Within RPBE, CaBi2SnO6 (R-3) is found to have a calculated band gap Eg of 2.85 eV. ZrN (P6_3/mmc) (uniaxial strain ∥ [0001]: -0.5%) was studied in DFT (PBEsol), where its atomic volume equals 12.2 Å³/atom. In experiments on unstrained ZrN (Fm-3m), the volume is 11.99 Å³/atom (diffraction). Within DFT (PBEsol), CSi2 (C2/m) is found to have an atomic volume of 11.6 Å³/atom. Within CHGNet 0.3.0 (machine-learned potential), chalcopyrite MgSiP2 is found to have an atomic volume of 21.0 Å³/atom. Measurements on it find a volume of 20.65 Å³/atom (diffraction). Within DFT (PBE), RuCo (R-3m) (remark: not the ground state) is found to have a N(E) within ~0.2 eV of EF of 1.381 states/eV per atom, a mean Fermi velocity ⟨vF⟩ of 4.070 10⁵ m/s, a spin polarization P close to the Fermi level of -19.34 % and a largest on-site spin moment of 1.123 Bohr magnetons. Within DFT (PBEsol), Y2TaNbO8 (P2) (at a pressure of 4 GPa) is found to have a direction-averaged hole mass mh (harmonic mean) of 1.761 m0. Within rev-vdW-DF2, Sn2S3Se (P3m1) (-0.75% equibiaxial strain in (0001)) is found to have an elastic strain energy of 1.239 meV atom⁻¹ and a mean in-plane stress (negative in compression) of -1.080 GPa. Within CHGNet 0.3.0 (machine-learned potential), MgAgAs-type LuPtSb is found to have a wavenumber of the lowest-lying optical phonon at the Brillouin zone centre (negative if imaginary) of 86.05 cm⁻¹. A sheet of Hg6Si2O7 (uniaxial strain of +1.2% parallel to the shortest primitive vector) was studied in DFT (PBE), where its calculated band gap Eg equals 1.95 eV. Within DFT (PBE), C15 TaV2 is found to have an E_form of -0.11 eV atom⁻¹. Within DFT (PBE), Na2TaNbO6 (P4/m) (remark: doubtful) is found to have a direction-averaged hole mass mh (harmonic mean) of 1.700 m0. Zn3InGaO6 (R3m) was studied in DFT (r2SCAN), where its direction-averaged hole mass mh (harmonic mean) equals 1.084 m0. Pd4Al3Pb (R3) was studied in PET-MAD-S 1.6 (machine-learned potential), where its atomic volume equals 16.0 Å³/atom. Na2SrSiS4 (P-42c) was studied in DFT (r2SCAN), where its direction-averaged hole mass mh (harmonic mean) equals 1.342 m0 and its energy relative to the ordered I-42m structure equals 117.9 meV atom⁻¹. rock-salt NaBr (Fm-3m) was studied in GW (G0W0@LDA), where its calculated band gap Eg equals 6.55 eV. Measurements on it find a band gap of 7.5 eV (rock-salt, approximate). Within HSEsol, Pb3ZrHf2O9 (Pmm2) (on the lattice of Pb3ZrTi2O9) is found to have a calculated band gap Eg of 3.07 eV. A sheet of Ga2SeS was studied in PET-OMAD-S (machine-learned potential), where its E_form equals -0.59 eV atom⁻¹. Within rigid-ion Morse (force field), Mg2GeSiO6 (R3) is found to have a second-order elastic constant C44 of 63.84 GPa, a Poisson's ratio (Hill) of 0.302, a longitudinal sound velocity vl (polycrystalline) of 8.564 km/s, a polycrystalline shear wave velocity of 4.559 km/s and a Debye characteristic temperature from elastic data of 714.0 K. A sheet of BiAs5Se2Te7 was studied in LAK, where its ionization potential (IP) equals 5.02 eV. Within PET-OMAD-S (machine-learned potential), HfZr2MoSi4 (Pmmm) (remark: without LO-TO splitting) is found to have a highest Γ-point phonon frequency of 370 cm⁻¹. A sheet of As2Te3 (biaxially strained in plane by +0.8%) was studied in PBE0@PBE, where its ionization potential (IP) equals 5.30 eV. Within DFT (PBEsol), L12 Au3Pd (Pm-3m) is found to have a Poisson's ratio (Hill) of 0.424, a longitudinal sound velocity vl (polycrystalline) of 3.527 km/s, a polycrystalline shear wave velocity of 1.279 km/s and a Debye characteristic temperature from elastic data of 169.6 K. Within optB88-vdW, RuO2 (P4_2/mnm) is found to have a N(E) within ~0.2 eV of EF of 0.548 states/eV per atom. Within MACE-MPA-0 (machine-learned potential), BGaAlP3 (Imm2) is found to have a Debye characteristic temperature from elastic data of 468.4 K. WTiO4 (Cmmm) (uniaxial ε_[010] = +3%, ε⊥ = 0) was studied in PET-MAD-S 1.6 (machine-learned potential), where its elastic strain energy equals 13.33 meV atom⁻¹ and its σ_uniaxial (tensile > 0) equals 12.58 GPa. Within EDIP (force field), SiC (P3m1) (-2.4% biaxial strain in the (10-10) plane) is found to have an elastic strain energy of 18.88 meV atom⁻¹ and a mean in-plane stress (negative in compression) of -12.46 GPa. SnWS2Se2 (P3m1) was studied in PBE+D3(BJ), where its atomic volume equals 20.7 Å³/atom. Within PBE0, a sheet of GaS (biaxially strained in plane by +1.2%) is found to have a calculated band gap Eg of 3.56 eV. Within r2SCAN+rVV10, Cd2ZnTe3 (I-4m2) is found to have an atomic volume of 32.5 Å³/atom. Ru5Ir (P-6m2) (uniaxial ε_[1-100] = +2.4%, ε⊥ = 0) was studied in DFT (LDA), where its elastic strain energy equals 14.90 meV atom⁻¹ and its σ_uniaxial (tensile > 0) equals 14.52 GPa. Within DFT (r2SCAN), Ni4GeSi3 (R3) ((0001) biaxial strain, ε∥ = +2.4%, ε⊥ = 0) is found to have an average nearest-neighbor distance of 2.374 Å, a smallest first-neighbour distance of germanium of 2.410 Å and a distance from Ge to its farthest first-shell neighbor of 2.533 Å. SnSeO4 (Pnma) was studied in HSE06@PBE, where its calculated band gap Eg equals 4.06 eV.